{"formula": "half-Heusler titanium cobalt antimonide", "sg": "F4̄3m, cubic", "measured": "a = 5.883 Å (C1b half-Heusler, X-ray powder diffraction)", "xc": "PBEsol", "lattice constant a [Å]": 5.817, "volumetric mass density [g/cm^3]": 7.712, "average nearest-neighbor distance ⟨dNN⟩ [Å]": 2.519}